DFT results

Formula & Space group & Case & Theory & Remark & Result & measured \\
\hline
orthorhombic HgCl2 & Pnma, #62 & - & AM05 & it relaxed far from the starting structure & calculated direct band gap 3.50 eV & band gap 4.4 eV \\
beta-NaFeO2 & - & - & DFT (PBEsol) & - & V/N 13.3 Å³ per atom & volume 13.60 Å³/atom (diffraction) \\
cubic ScF3 & Pm-3m, #221 & - & rev-vdW-DF2 & - & bulk elastic modulus 93 GPa & bulk modulus 60 GPa (powder, high-pressure diffraction in silicone oil) \\
orthorhombic Ba2SmInTe5 & Cmc2_1, #36 & - & vdW-DF3-opt2 & - & unit-cell parameter a 4.565 Å; lattice parameter b 20.200 Å; cell length c 14.072 Å & a = 4.535, b = 20.151, c = 14.086 Å (153 K, diffraction, on the paper's own axes) \\
monoclinic GdCd4O(BO3)3 & Cm, #8 & - & DFT (r2SCAN) & - & V/N 12.1 Å³ per atom & volume 12.04 Å³/atom (293 K, diffraction) \\
cubic TlMnCl3 & - & - & MS2 & in its own antiferromagnetic order & total magnetic moment per atom 0.00 μ_B/atom & - \\
CsCl-type CsI & Pm-3m & on the r2SCAN+rVV10 structure & r2SCAN with spin-orbit coupling & - & calculated VBM–CBM gap 4.35 eV & band gap 6.2 eV \\
rutile ZnF2 & P42/mnm & on the r2SCAN+rVV10 structure & DFT (r2SCAN) & - & optical permittivity ε_opt 2.42 & - \\